Calculated properties

fcc Co by MS2 → mean density of states in a window of roughly ±0.4 eV centred on EF 0.625 states/eV per atom, spin polarization near EF -53.19 %, maximum spin magnetic moment on a single atom 1.779 μ_B [experiment: Co (cubic close-packed (fcc), nanocrystalline, Fm-3m): ordered moment 1.8 μB (film, 21.6 nm, for Co, 300 K, SQUID magnetometry)]
RhCu2Ag [P2/m, No. 10] by revTPSS → mean density of states in a window of roughly ±0.4 eV centred on EF 0.672 states/eV per atom
A15 Nb3Ga [Pm-3n, No. 223], neutral Nb-site vacancy (V(Nb)), 32-atom simulation cell by GGA-PBEsol → mean density of states in a window of roughly ±0.4 eV centred on EF 1.117 states/eV per atom
Ca2NbTiO6 [P4/mmm, No. 123] by GGA-PBEsol → mean density of states in a window of roughly ±0.4 eV centred on EF 0.200 states/eV per atom
TiMoN2 [P-3m1, No. 164], neutral Ti-site vacancy (V(Ti)), 36-atom simulation cell by DFT-LDA → mean density of states in a window of roughly ±0.4 eV centred on EF 0.455 states/eV per atom
NbWMo2S8 [Pmm2] by LAK (remark: doubtful) → mean density of states in a window of roughly ±0.4 eV centred on EF 0.221 states/eV per atom
PdZnAl4 [R-3m, No. 166], neutral Pd-site vacancy (V(Pd)), 24-atom simulation cell by GGA-PBEsol → mean density of states in a window of roughly ±0.4 eV centred on EF 0.333 states/eV per atom
LaCrAsS [P4/nmm], neutral As-on-Cr antisite, 32-atom cell by GGA-PBEsol → mean density of states in a window of roughly ±0.4 eV centred on EF 0.349 states/eV per atom, spin polarization near EF -4.91 %, net spin magnetization integrated over the cell 5.91 μ_B, maximum spin magnetic moment on a single atom 2.910 μ_B
HfTiGe2Si2 [F222, No. 22], Sc replacing Hf (Sc(Hf)), 25% Sc substitution by GGA-PBEsol → mean density of states in a window of roughly ±0.4 eV centred on EF 0.377 states/eV per atom
tetragonal WSi2, Sn replacing Si (Sn(Si)), sublattice concentration 1/18 by GGA-PBE → mean density of states in a window of roughly ±0.4 eV centred on EF 0.149 states/eV per atom
ordered Ta0.5Nb0.5N [Pmm2, No. 25], Sb replacing Ta (Sb(Ta)), doped with 25% Sb, biaxially strained by -1% in the (010) plane ({11-20} in parent hexagonal indices) by PW91 → mean density of states in a window of roughly ±0.4 eV centred on EF 0.131 states/eV per atom
OsFeNi6 [C2/m, No. 12] by r²SCAN → mean density of states in a window of roughly ±0.4 eV centred on EF 1.026 states/eV per atom, spin polarization near EF -29.70 %, maximum spin magnetic moment on a single atom 3.254 μ_B